According to DFT-LDA, a (010)-oriented surface of monoclinic Ba2 Bi2 O2 Te3 (space group C2/m) (4.3 Å film) has a computed band-gap energy of 1.76 eV.
At the GGA-PBEsol level, cubic Co1 Rh1 V6 (space group Pm3̄) shows a computed band-gap energy of 0.00 eV.
At the HSEsol level, the (100) surface of CdSnO3 (space group Pnma) (11.2 Å film) shows a computed band-gap energy of 2.39 eV. Experiment gives bulk CdSnO3 (Pnma) an optical gap of 3.0 eV (at an unstated temperature).
At the DFT-LDA level, monoclinic Ge5 S2 Se2 Te1 (space group Cm) (remark: doubtful: the gap is so narrow that the bands may be crossed or inverted) shows a computed band-gap energy of 0.07 eV.
According to HISS, a (10-10) film of Ag2 Ca1 In1 (about 8 Å thick (on the ordered crystal's own axes), with Zn for the outermost Ag) has a computed band-gap energy of 0.00 eV.
According to HSE12s, a (101̄0)-oriented surface of trigonal In2 N1 Ti6 (space group P3̄m1) (20.4 Å film) has a computed band-gap energy of 0.00 eV.
At the BLYP level, cubic Ni1 Rh1 Zn2 (space group Fm3̄m) shows a computed band-gap energy of 0.00 eV.
According to GGA-PBEsol, a (112̄0)-oriented surface of trigonal Bi2 Hg1 (space group P3̄m1) (9.0 Å film) has a computed band-gap energy of 0.00 eV.
According to r2SCAN meta-GGA, rhombohedral Mg4 Se5 Zn1 (space group R3m) has a computed band-gap energy of 2.55 eV.
According to HSE03, a (010)-oriented surface of monoclinic Pb4 S4 Se1 Sn1 (space group Cm) (6.3 Å film) has a computed band-gap energy of 0.74 eV.
According to r2SCAN meta-GGA, monoclinic Ca1 Ge1 Pt1 (space group P2₁/c) has a computed band-gap energy of 0.00 eV.
At the HISS level, rhombohedral H5 K1 Rb4 (space group R3̄m) shows a computed band-gap energy of 4.40 eV.
According to GGA-PBEsol, the (110) surface of L10 CoNi (space group P4/mmm) (8.6 Å film) has a computed band-gap energy of 0.00 eV.
At the HSE12s level, a (010)-oriented surface of orthorhombic Hg1 Mg1 S2 (space group Pna2₁) (8.1 Å film) shows a computed band-gap energy of 3.02 eV.
According to BEEF-vdW, a (10-10) film of Sc1 Zn6 Zr2 (about 13 Å thick ({11-20} on the underlying hexagonal axes), with In for the outermost Zn) has a computed band-gap energy of 0.00 eV.
According to HSE06 hybrid DFT, a (112̄0)-oriented surface of rhombohedral Co1 Cu2 Ni1 (space group R3̄m) (7.4 Å film) has a computed band-gap energy of 0.00 eV.